Calculations on a neutral bismuth antisite on the tellurium site (BiTe) (site 1 of 6) in ScBi2SbTe6 [No. 8] (periodic cell with 30 atoms) with r²SCAN (remark: doubtful: the moment doesn't fit the electron count, so bands are partly filled on this k-mesh) yield a theoretical largest energy gap near the Fermi level of 0.458 eV and a theoretical energy gap between occupied and unoccupied states of 0.000 eV.
Calculations on a (110) film of TaC (about 8 Å thick, with Zr for the outermost Ta) with r²SCAN yield an electronic density of states near the Fermi level (within about 0.2 eV) of 0.236 states/eV per atom.
Calculations on HfTi3Si3Ge [No. 6] with r²SCAN yield an average distance from Ti to its 7 nearest neighbors of 2.655 Å.
Calculations on a neutral aluminum vacancy (VAl) (next to 1 N) in GaAlNAs [No. 156] (periodic cell with 32 atoms) with GGA-PBEsol yield a displacement d_max of the most displaced host atom of 0.397 Å.
With GGA-PBE, we obtain for a 2D sheet of ordered Hf0.5Zr0.5Se2 [No. 12] (1 ML) an IP of 5.48 eV.
With r²SCAN, we obtain for the (010) surface of C54 TiGe2 [Fddd] (6.4 Å film) an electronic density of states near the Fermi level (within about 0.2 eV) of 0.451 states/eV per atom.
With vdW-DF-C09, we obtain for a neutral silicon antisite on the tantalum site (SiTa) in TiTaSi4 [No. 22] (periodic cell with 48 atoms) an electronic density of states near the Fermi level (within about 0.4 eV) of 0.345 states/eV per atom.
With GGA-PBEsol, we obtain for Ba4Si3GeO12 [P1] an average distance from Si to its 4 nearest neighbors of 1.642 Å.
Calculations on a (110) film of SiO2 (about 12 Å thick) with r²SCAN yield an EA of 4.16 eV.
With GGA-PBE, we obtain for Pd8SnPb3Ge4 [No. 8] an electronic density of states near the Fermi level (within about 0.4 eV) of 0.357 states/eV per atom and a ΔE_mix vs. Pmn21 Pd2SnGe and Pmn21 Pd2PbGe of 3.097 meV/atom.
Calculations on TaW2NbC3 [No. 8] with GGA-PBE yield an atomic volume of 11.9 A^3/atom.
Calculations on Y2Al3GaN6 [No. 1] with PET-OMat-S (machine-learned potential) yield a compression modulus of 159 GPa.
With PET-OMAD-S (machine-learned potential), we obtain for the Cu3Ti-type Cu3Sn (100) surface (6.4 Å thick layer) a surface energy γ of 1.02 J/m2.
With HSE06@PBE, we obtain for a neutral nitrogen interstitial (N_i) in ordered Ge0.5Si2.5N4 [No. 166] (periodic cell with 28 atoms) a theoretical largest energy gap near the Fermi level of 1.854 eV, a theoretical energy gap between occupied and unoccupied states of 1.854 eV, a total spin moment per cell of 1 μ_B and a largest on-site spin moment of 0.248 μ_B.
Calculations on magnesium-site copper (CuMg) (8-fold site) in ordered LiMg0.75Cd0.25 [No. 166] (site fraction 1/12) with GGA-PBEsol yield an electronic density of states near the Fermi level (within about 0.4 eV) of 0.372 states/eV per atom.
Calculations on the Ag3Al4 (100) surface [No. 12] (11.4 Å thick layer) with GGA-PBEsol yield a surface energy γ of 1.14 J/m2.
With PET-OMat-S (machine-learned potential), we obtain for C11b TaNi2 an atomic volume of 13.2 A^3/atom. In experiments on TaNi2 (I4/mmm), the volume is 13.11 Å³/atom (diffraction).
With PET-OMat-S+D3(BJ) (machine-learned potential), we obtain for ordered In0.5Al0.5P [No. 115] an atomic volume of 22.7 A^3/atom.
Calculations on CoAuSi2 [No. 31] with SevenNet-l3i5 (machine-learned potential) (remark: without LO-TO splitting) yield a highest optical phonon frequency at Γ of 363 cm⁻¹.
Calculations on thallium-site cadmium (CdTl) (next to 1 As and 3 P) in TlAlPAs [No. 160] (site fraction 1/8) with optB88-vdW yield a theoretical energy gap between occupied and unoccupied states of 0.000 eV.
With r²SCAN, we obtain for ZrTa5C6 [No. 164] an electronic density of states near the Fermi level (within about 0.4 eV) of 0.293 states/eV per atom.
With DFT-LDA, we obtain for a neutral silver antisite on the indium site (AgIn) in L12 Ag3In (periodic cell with 32 atoms) an average outward breathing displacement of the defect's nearest neighbours of -0.019 Å and a displacement d_max of the most displaced host atom of 0.019 Å.
Calculations on nitrogen-site oxygen (ON) in δ′-Ti2N (site fraction 1/10) with GGA-PBEsol yield a substitution energy of -1.42 eV.
With HSEsol, we obtain for a 2D sheet of Sb2S3 [No. 166] (1 ML) a theoretical minimum direct band gap of 1.347 eV. Measurements on bulk Sb2S3 (Pnma) find a smallest direct gap of 1.72 eV (single crystal, optical absorption).
Calculations on NbPS [No. 71] with SevenNet-0 (machine-learned potential) yield an atomic volume of 16.9 A^3/atom. Experiment gives it a volume of 16.08 Å³/atom (diffraction).
Calculations on the (010) surface of Sb2SSeTe [P21/m] (6.1 Å film) with SevenNet-0 (machine-learned potential) (remark: doubtful: the cell's symmetry or starting geometry may have kept it from a lower structure) yield a surface energy γ of 0.22 J/m2.
Calculations on lithium-site zinc (ZnLi) (site 2 of 2) in Li2CdSiGe2 [No. 160] (site fraction 1/8) with GGA-PBEsol yield an electronic density of states near the Fermi level (within about 0.4 eV) of 0.236 states/eV per atom.
With r²SCAN, we obtain for ordered Sc0.6Ga0.4N [No. 166] an atomic volume of 10.6 A^3/atom.
Calculations on the (110) surface of AuAgIn [F-43m] (11.3 Å film) with PBE+D4 (remark: doubtful: it includes the strain energy of another functional's geometry) yield a surface energy γ of 0.93 J/m2.
Calculations on the (11-20) surface of ZrRuN2 [R-3m] (6.6 Å film) with GGA-PBE yield an average nearest-neighbor distance of 2.114 Å, a distance between the top and bottom atomic planes of the slab of 4.933 Å and a minimum nearest-neighbour distance of 2.096 Å.
Calculations on the (11-20) surface of B2NP [P3m1] (7.2 Å film) with GGA-PBE (remark: doubtful: it includes the strain energy of another functional's geometry) yield a surface energy γ of -0.10 J/m2.
With rev-vdW-DF2, we obtain for ordered W0.5Mo0.5Te2 [No. 31] an atomic volume of 25.9 A^3/atom.